Simulation summary

AlBSb2 (space group R3m) by LDA (remark: doubtful: the gap is so narrow that the bands may be crossed or inverted) => calculated smallest valence-to-conduction band gap at the same k-point 0.038 eV
Mg3Zn3S2Se4 (space group P3m1), at 2 GPa by r²SCAN => mean atomic volume 23 Å^3/atom
Pt1 Si4 Ti2 Zr1 (space group #6) by r²SCAN => a-axis length 4.904 angstrom, b lattice parameter 3.694 angstrom, lattice parameter c 7.096 angstrom, density 6.387 g cm⁻³, average nearest-neighbor distance 2.466 angstrom, ∠(a, c) of the conventional cell 90.36 °
O4 Si1 Zr1 (space group #65) by PBEsol => min. optical phonon freq. at Γ (imag. as negative) 133.6 cm⁻¹, average high-frequency dielectric constant 4.595, zero-frequency electronic refractive index (directional average) 2.143; vs experiment: O4 Si1 Zr1 (zircon, I41/amd): electronic permittivity 3.84 (above 10^12 Hz), refractive index 1.923 (at 589.3 nm, 293 K)
As3 Mn4 P1 (space group #6), +2.4% uniaxial strain along [001] by PBEsol => mean atomic volume 13 Å^3/atom
B6 Sc1 V2 (space group #191), P6/mmm order with 50% unlike pairs by PBEsol => electronic DOS in a window of about ±0.4 eV centered on the Fermi energy 0.302 states/eV per atom
In2 S3 (space group #9) by MACE-MPA-0 (machine-learned potential) => mean atomic volume 27 Å^3/atom; vs experiment: In2 S3 (R-3c): volume 21.83 Å³/atom (diffraction)
Br5 Cs2 Na3 (space group #12) by HSE06 => calculated smallest valence-to-conduction band gap at the same k-point 5.042 eV
Bi1 H1 S1 (space group #156) by r2SCAN+D3(BJ) => mean atomic volume 18 Å^3/atom
Mn5ZnGa4 (space group P4/mmm) by PBEsol+DMFT => largest long-lived d-shell local moment in the paramagnetic state 2.675 μ_B, maximum instantaneous local moment of a d shell 3.038 μ_B
Al2 In2 S1 Te3 (space group #156) by vdW-DF-cx (remark: doubtful: it includes the strain energy of another functional's geometry) => E_form -0.4 eV/atom
Mo1 O2 (space group #205), +3.6% shear strain between [001] and [110] by r²SCAN => electronic DOS in a window of about ±0.4 eV centered on the Fermi energy 0.233 states/eV per atom, spin polarization near the Fermi level 96.42 %, maximum site-projected spin moment 1.989 μ_B, strain energy 5.210 meV/atom, shear stress 4.480 GPa
InSb5Te9 (space group P3m1) by PET-OMAD-S+D3(BJ) (machine-learned potential) => B0 48 GPa
Nb2 Si2 V1 (space group #127) by SCAN+rVV10 => optical reflectivity at a wavelength of 589 nm 52.05 %, n at 589 nm 3.245, k at 589 nm 3.008, n at 193 nm 2.170, k at 193 nm 2.304
Mg6 O8 Ti1 (space group #225), +1% uniaxial strain along [001] by r²SCAN => min. optical phonon freq. at Γ (imag. as negative) 190.6 cm⁻¹
Ag1 Co1 (space group #11) by PBEsol => E_form 0.4 eV/atom
CaMnIrGe2 (space group I-4m2) by PBEsol+DMFT => calculated energy band gap 0.0 eV
Ca1 Ge2 Mg1 P4 (space group #82) by PBEsol (remark: doubtful: it relaxed to a cell whose proportions differ from the given one's by over 8%) => me* 0.18 m₀
In2 Se6 Sn3 (space group #162) by MACE-MPA-0 (machine-learned potential) => E_form -0.4 eV/atom
Co3 Si1 (space group #63) by PBEsol+DMFT => largest long-lived d-shell local moment in the paramagnetic state 0.800 μ_B, maximum instantaneous local moment of a d shell 1.581 μ_B, quasiparticle mass enhancement 1.945
Li1 Na1 S2 Zn1 (space group #156), +1.5% biaxial strain in the (0001) plane by PBEsol => calculated smallest valence-to-conduction band gap at the same k-point 1.739 eV; vs experiment: unstrained Li1 Na1 S2 Zn1 (alloy, P-3m1): band gap 3.41 eV (UV-Vis transmission)
Au3 Mn5 (space group #123) by PBEsol (remark: not the ground state) => speed of sound (shear waves, polycrystal) 2.123 km/s, Debye temperature ΘD from the average sound velocity 289.0 K
Cu2Ga2S3Te (space group C2) by PBEsol => directionally averaged hole effective mass (harmonic mean) 0.255 m₀, isotropic shear modulus μ (Hill approximation) 33.60 GPa, E_VRH 87.94 GPa, Poisson's ratio from the Hill-averaged bulk and shear moduli 0.309, longitudinal sound velocity vl (polycrystalline) 4.907 km/s
Mn3 Pd7 (space group #12), no spin by BEEF-vdW => electronic DOS in a window of about ±0.4 eV centered on the Fermi energy 1.689 states/eV per atom
Bi1 Mn1 O3 (space group #160) by r²SCAN => electronic DOS in a window of about ±0.2 eV centered on the Fermi energy 0.121 states/eV per atom, spin polarization near the Fermi level 100 %, maximum site-projected spin moment 3.796 μ_B; vs experiment: Bi1 Mn1 O3 (monoclinic perovskite, C2): ordered moment 3.2 μB (for Mn, 20 K, neutron powder diffraction)
h-TiAl2 by r²SCAN (remark: doubtful: it includes the strain energy of another functional's geometry) => E_form -0.5 eV/atom
O11 Sc2 Si4 (space group #2) by SevenNet-l3i5+D3(BJ) (machine-learned potential) => E_form -2.9 eV/atom
Tl3WO3F3 (space group R3), at 4 GPa by DD-r2SCANH => calculated smallest valence-to-conduction band gap at the same k-point 5.186 eV
Au2 Co1 In1 (space group #47) by r²SCAN (remark: doubtful: it relaxed to a cell whose proportions differ from the given one's by over 8%) => E_form 0.0 eV/atom
Hf1 O6 Ta1 V2 (space group #146), at 20 GPa by r²SCAN => volume change -8.382 %
Mo3 S2 Se6 Sn1 (space group #156) by r2SCAN+D3(BJ) => optical reflectivity at a wavelength of 589 nm 40.31 %, n at 589 nm 4.262, k at 589 nm 0.934, n at 193 nm 1.602, k at 193 nm 2.228
C4H5N3O5 (space group P-1), -1.5% biaxial strain in the (001) plane by r2SCAN+D3(BJ) => mean atomic volume 9 Å^3/atom; vs experiment: unstrained C4H5N3O5 (P-1): volume 9.84 Å³/atom (170 K, diffraction)